Calculated properties

NiCuIn (space group P3m1, no. 156)
functional: PET-OMat-S (machine-learned potential)
volume per atom: 14.6 Å³/atom

YTaFe4 (space group P-6m2, no. 187), FM state
functional: PBE
computed band gap Eg: 0.00 eV

niobium diselenide, free-standing 2D crystal
functional: GFN1-xTB (tight binding)
remark: without LO-TO splitting
maximum zone-center phonon frequency (no LO-TO splitting): 267 1/cm

Y3Sc4GaN8 (space group Pmmm, no. 47)
functional: PBEsol
lowest optical phonon frequency at Γ (imaginary shown as negative): -91.76 1/cm

GaAlAsSb (space group R3m), on the lattice of GaAlPSb
functional: r2SCAN
remark: without LO-TO splitting
maximum zone-center phonon frequency (no LO-TO splitting): 351 1/cm

HgZnTe2 (space group R3m, no. 160)
functional: MACE-MPA-0+D3(BJ) (machine-learned potential)
GH: 15.48 GPa
Hill Young's modulus EH: 41.71 GPa
single-crystal elastic constant C11: 70.23 GPa
single-crystal elastic constant C12: 34.90 GPa
single-crystal elastic constant C13: 29.32 GPa
single-crystal elastic constant C33: 82.68 GPa

RbGeBr3 (space group Pm-3m), at 2 GPa
functional: PET-OMat-S (machine-learned potential)
lowest optical phonon frequency at Γ (imaginary shown as negative): -53.11 1/cm

B5NP4 (space group Cm), -3% uniaxial strain along [010], other dimensions held
functional: GFN1-xTB (tight binding)
orientationally averaged effective hole mass (harmonic average): 0.297 m0
E(ε) − E(0): 11.87 meV per atom
σ (uniaxial, tension positive): -12.47 GPa

AlSb (space group F-43m)
functional: PW91
volume per atom: 29.9 Å³/atom
experiment: volume = 28.86 Å³/atom (diffraction)

Li3NiC4 (space group Immm, no. 71), at the lattice parameters of Sc3NiC4
functional: PBEsol
near-Fermi-level density of states (DOS, window half-width ≈ 0.2 eV): 0.124 states/eV per atom

Cd3Se2Te (space group Cmc21), -2.4% uniaxial strain along [100]
functional: r2SCAN
volume per atom: 30.6 Å³/atom

CsLuC2O6 (space group C2/c, no. 15), -1% [100] uniaxial strain
functional: PBEsol
electron effective mass: 1.04 m0

rhodium dioxide (space group P42/mnm, no. 136), +2.25% [110] uniaxial strain
functional: PBEsol
length of lattice vector a: 4.515 Å
unit-cell parameter c: 3.057 Å
D_calc: 7.192 g cm⁻³
nearest-neighbor distance averaged over all atoms: 1.951 Å
d_min(O–first shell): 1.933 Å
largest O–ligand distance in the first coordination shell: 1.977 Å
experiment: unstrained RhO2 (P42/mnm): density = 7.2 g/cm³; unstrained RhO2 (rutile, P42/mnm): a = 4.489, c = 3.09 Å

IrS2 (space group P63/mmc)
functional: optB88-vdW
remark: doubtful: it includes the strain energy of another functional's geometry
energy relative to the Pnma phase: 517.1 meV per atom

SnSi2Ge3 (space group Imm2, no. 44)
functional: PBEsol
bulk modulus K: 71 GPa

TiTaNi4 (space group F-43m, no. 216)
functional: PBE
net magnetization: 0.13 μB per atom

barium titanium sulfide (space group Amm2, no. 38)
functional: MACE-MPA-0 (machine-learned potential)
volume per atom: 22.9 Å³/atom
experiment: BaTiS3 (P63/mmc): volume = 22.92 Å³/atom (diffraction)

MgZnO2 (space group I-42d, no. 122)
functional: GW (G0W0@PBE)
computed minimum direct band gap: 3.833 eV
experiment: MgZnO2 (alloy, P63mc): band gap = 4.5 eV (film)

InAlO3 (space group R3c, no. 161), biaxial ε∥ = +1.5%, (0001) plane
functional: PBE
E(ε) − E(0): 6.014 meV per atom
mean biaxial stress (tension positive): 6.266 GPa

Cd4SnSiO8 (space group F-43m, no. 216)
functional: PBE
D_calc: 6.421 g cm⁻³
nearest-neighbor distance averaged over all atoms: 1.965 Å
length of lattice vector a: 9.083 Å
mean distance d_avg of the 6 nearest atoms from the Cd site: 2.352 Å

Nb3CB2 (space group Amm2, no. 38)
functional: PET-OMAD-S (machine-learned potential)
remark: without LO-TO splitting
maximum zone-center phonon frequency (no LO-TO splitting): 1045 1/cm

Be3Zn3S4Se2 (space group Cm, no. 8), +0.5% [001] uniaxial strain
functional: PBE
length of lattice vector a: 6.451 Å
lattice parameter b: 11.15 Å
unit-cell parameter c: 6.485 Å
D_calc: 3.851 g cm⁻³
nearest-neighbor distance averaged over all atoms: 2.192 Å
d_min(S–first shell): 2.095 Å

Ge3HfSn2O9 (space group P4mm, no. 99), at the lattice parameters of Ge3HfTi2O9
functional: PBE
electron effective mass: 0.43 m0

IrCo (space group R-3m, no. 166), biaxial ε∥ = -1.6%, (11-20) plane
functional: SevenNet-l3i5 (machine-learned potential)
E(ε) − E(0): 11.73 meV per atom
mean biaxial stress (tension positive): -9.343 GPa

Li2GaAlO4 (space group C2/m, no. 12)
functional: PBEsol
orientationally averaged effective hole mass (harmonic average): 1.157 m0

silica (space group I4/mmm, no. 139), biaxial ε∥ = +1%, (001) plane
functional: MACE-MPA-0 (machine-learned potential)
volume per atom: 18.0 Å³/atom
experiment: unstrained SiO2 (P3121): volume = 12.62 Å³/atom (diffraction)

YBaCuFeO5 (space group P4mm)
functional: PBEsol
near-Fermi-level density of states (DOS, window half-width ≈ 0.2 eV): 0.213 states/eV per atom
spin polarization near EF: -11.73 %
largest local magnetic moment (spin contribution): 3.558 μB

CoPd (space group P4/mmm, no. 123)
functional: PBE
net magnetization: 1.16 μB per atom
experiment: CoPd (alloy, Fm-3m): saturation moment per atom = 1.165 μB (magnetic induction)

ZnPbPSb (space group Pmm2, no. 25)
functional: PBEsol
volume per atom: 27.8 Å³/atom

delta-tungsten mononitride, under 8 GPa
functional: PBE
volume per atom: 10.1 Å³/atom
experiment: WN (P-6m2) at ambient pressure: volume = 10.23 Å³/atom (diffraction)

HfZrC2 (space group R3m, no. 160)
functional: PBE
computed band gap Eg: 0.39 eV

titanium tribromide, free-standing 2D crystal, ε = +1.5% along the shortest lattice translation, zero transverse strain
functional: PBEsol
E_vac − EF: 4.87 eV